DFT (r2SCAN) gives Mo3 Ni1 (space group Pm-3n, No. 223) a near-Fermi-level density of states (DOS, window half-width ≈ 0.2 eV) of 1.042 states/eV per atom.
LDA (VWN) gives As1 Au5 Y1 (space group P4/mmm, No. 123) (with the lattice vectors of YPt₅As) a near-Fermi-level density of states (DOS, window half-width ≈ 0.2 eV) of 0.410 states/eV per atom.
DFT (LDA) predicts that Ca4 Pt1 (space group Pm-3m, No. 221) (with the lattice vectors of Ca₄Ni) has a near-Fermi-level density of states (DOS, window half-width ≈ 0.2 eV) of 0.639 states/eV per atom.
DFT (r2SCAN) gives Cu1 Mg1 Ni1 Zn1 (space group F-43m, No. 216) (at 2.5 GPa) a near-Fermi-level density of states (DOS, window half-width ≈ 0.2 eV) of 0.395 states/eV per atom and an average electron speed at the Fermi level of 8.203 10⁵ m/s.
hybrid DFT (HSE06) gives ScO2 (space group P-1) (+2% uniaxial strain along [001]) a near-Fermi-level density of states (DOS, window half-width ≈ 0.2 eV) of 0.119 states/eV per atom, a strain energy of 1.497 meV atom⁻¹ and an applied uniaxial stress (σ > 0 for tension) of 1.679 GPa.
r2SCAN+rVV10 gives Cu1 Ni2 Ru1 (space group P-6m2, No. 187) (under biaxial strain of +0.5% in the (11-20) plane) a near-Fermi-level density of states (DOS, window half-width ≈ 0.2 eV) of 0.974 states/eV per atom, an average electron speed at the Fermi level of 3.493 10⁵ m/s, a strain energy of 0.769 meV atom⁻¹ and a mean biaxial stress (tension positive) of 2.029 GPa.
DFT (PBEsol) gives Ga3 Ti1 V2 (space group Cmmm, No. 65) (uniaxially strained by +2.4% along [010]) a near-Fermi-level density of states (DOS, window half-width ≈ 0.2 eV) of 0.534 states/eV per atom, a strain energy of 2.387 meV atom⁻¹ and an applied uniaxial stress (σ > 0 for tension) of 2.449 GPa.
HLE17 predicts that Ni2 Si2 Sr1 (space group I4/mmm, No. 139) has a near-Fermi-level density of states (DOS, window half-width ≈ 0.2 eV) of 0.549 states/eV per atom.
DFT (LDA) gives Rh (rhodium) (space group P6₃/mmc, No. 194) (under biaxial strain of -1% in the (0001) plane) a near-Fermi-level density of states (DOS, window half-width ≈ 0.2 eV) of 1.368 states/eV per atom, an average electron speed at the Fermi level of 4.462 10⁵ m/s, a strain energy of 5.089 meV atom⁻¹ and a mean biaxial stress (tension positive) of -6.635 GPa.
TPSS predicts that Au1 Cu1 Ni2 (space group P4/mmm, No. 123) has a near-Fermi-level density of states (DOS, window half-width ≈ 0.2 eV) of 1.006 states/eV per atom, an average electron speed at the Fermi level of 3.097 10⁵ m/s, a spin polarization ratio near the Fermi energy of -59.00 % and a largest local magnetic moment (spin contribution) of 0.383 μ_B.
r2SCAN+rVV10 predicts that Pt1 S3 Te1 Zr1 (space group P3m1, No. 156) (with the lattice vectors of ZrHfS₃Te) has a near-Fermi-level density of states (DOS, window half-width ≈ 0.2 eV) of 0.245 states/eV per atom.
DFT (r2SCAN) gives B31 nickel monosilicide (uniaxially strained by +2% along [100]) a near-Fermi-level density of states (DOS, window half-width ≈ 0.2 eV) of 0.244 states/eV per atom, a strain energy of 2.896 meV atom⁻¹ and an applied uniaxial stress (σ > 0 for tension) of 4.019 GPa.
DFT (r2SCAN) predicts that Sn1 Ti2 V1 (space group P4/mmm, No. 123) has a near-Fermi-level density of states (DOS, window half-width ≈ 0.2 eV) of 0.744 states/eV per atom, an average electron speed at the Fermi level of 3.225 10⁵ m/s, a Drude ħω_p (rms average over x, y and z) of 3.723 eV, an intraband plasma energy for polarisation parallel to the basal plane of 3.658 eV, a free-carrier plasma energy in the c direction of 3.850 eV and a directionally averaged resistivity–mean free path product of 12.93 10⁻¹⁶ Ω m².
DFT (LDA) predicts that S5 Te1 V2 Zr1 (space group P3m1, No. 156) (with the lattice vectors of V₂MoS₅Te) has a near-Fermi-level density of states (DOS, window half-width ≈ 0.2 eV) of 0.706 states/eV per atom, a spin polarization ratio near the Fermi energy of -11.97 % and a largest local magnetic moment (spin contribution) of 0.597 μ_B.
MS-B86bl gives BaCaAg2Zn2 (space group P-3m1) a near-Fermi-level density of states (DOS, window half-width ≈ 0.2 eV) of 0.607 states/eV per atom.
BLYP predicts that Sn2GeSi (space group Pmm2) (-1.5% uniaxial strain along [010]) has a near-Fermi-level density of states (DOS, window half-width ≈ 0.2 eV) of 0.107 states/eV per atom, a strain energy of 1.436 meV atom⁻¹ and an applied uniaxial stress (σ > 0 for tension) of -1.072 GPa.
DFT (r2SCAN) gives Ge2 Ni1 Pd2 Ru1 (space group P-4m2, No. 115) (uniaxially strained by +0.5% along [001]) a near-Fermi-level density of states (DOS, window half-width ≈ 0.2 eV) of 0.737 states/eV per atom, a strain energy of 0.200 meV atom⁻¹ and an applied uniaxial stress (σ > 0 for tension) of 0.723 GPa.
DFT (PBEsol) gives Al1 Ga1 N2 Y6 (space group Fm-3m, No. 225) a near-Fermi-level density of states (DOS, window half-width ≈ 0.2 eV) of 0.380 states/eV per atom.
In the lab, unstrained CoPd3 (alloy, Fm-3m) shows an ordered moment of 2 μB (for Co, neutron diffuse scattering). hybrid DFT (HSE06) predicts that CoPd3 (space group P4/mmm) (-1% biaxial strain in the (001) plane) has a near-Fermi-level density of states (DOS, window half-width ≈ 0.2 eV) of 0.322 states/eV per atom, a spin polarization ratio near the Fermi energy of -31.69 %, a largest local magnetic moment (spin contribution) of 2.501 μ_B, a strain energy of 0.381 meV atom⁻¹ and a mean biaxial stress (tension positive) of -1.992 GPa.
DFT (r2SCAN) gives C1 Mo3 N3 Zr1 (space group Amm2, No. 38) (with the lattice vectors of ZrNb₃CN₃) a near-Fermi-level density of states (DOS, window half-width ≈ 0.2 eV) of 0.607 states/eV per atom.
DFT (r2SCAN) gives Ag1 Al1 B4 (space group P6/mmm, No. 191) a near-Fermi-level density of states (DOS, window half-width ≈ 0.2 eV) of 0.138 states/eV per atom.
r2SCAN+SOC gives Cd3 Zr2 (space group P4/nmm, No. 129) (remark: doubtful) a near-Fermi-level density of states (DOS, window half-width ≈ 0.2 eV) of 0.662 states/eV per atom.
LAK gives Au1 Co1 Sn4 (space group P4/mmm, No. 123) a near-Fermi-level density of states (DOS, window half-width ≈ 0.2 eV) of 0.500 states/eV per atom.
DFT (PBEsol) predicts that WAlB (space group Cmcm) has a near-Fermi-level density of states (DOS, window half-width ≈ 0.2 eV) of 0.213 states/eV per atom, a Drude ħω_p (rms average over x, y and z) of 3.525 eV and a directionally averaged resistivity–mean free path product of 21.75 10⁻¹⁶ Ω m².